* Tb$_{3}$OsCl$_{3}$ [P2$_{1}$/m, #11]: r²SCAN+rVV10 mean atomic volume 26.8 Å^3/atom
* PbGa$_{2}$O$_{4}$ [Ama2, #40]: DFT (r2SCAN) mean atomic volume 15.2 Å^3/atom [measured: volume = 15.07 Å³/atom (diffraction)]
* TlAgTe$_{3}$ [C2/c, #15]: DFT (r2SCAN) mean atomic volume 33.4 Å^3/atom
* Al$_{4}$GeO$_{7}$ [Pmn2$_{1}$, #31]: DFT (r2SCAN) mean atomic volume 13.3 Å^3/atom
* CuAu-ordered GaAlAs$_{2}$ [P$\bar{4}$m2, #115]: hybrid DFT (HSE06) mean atomic volume 22.9 Å^3/atom
* Ga$_{5}$As$_{3}$Te$_{3}$ [Pmm2, #25]: DFT (r2SCAN) mean atomic volume 26.6 Å^3/atom
* Tl$_{3}$AgTe$_{2}$ [P2$_{1}$/c, #14]: r²SCAN+rVV10 mean atomic volume 30.6 Å^3/atom [measured: volume = 30.15 Å³/atom (diffraction)]
* Ag$_{2}$Au$_{3}$Ga [C2/c, #15]: DFT (r2SCAN) mean atomic volume 17.3 Å^3/atom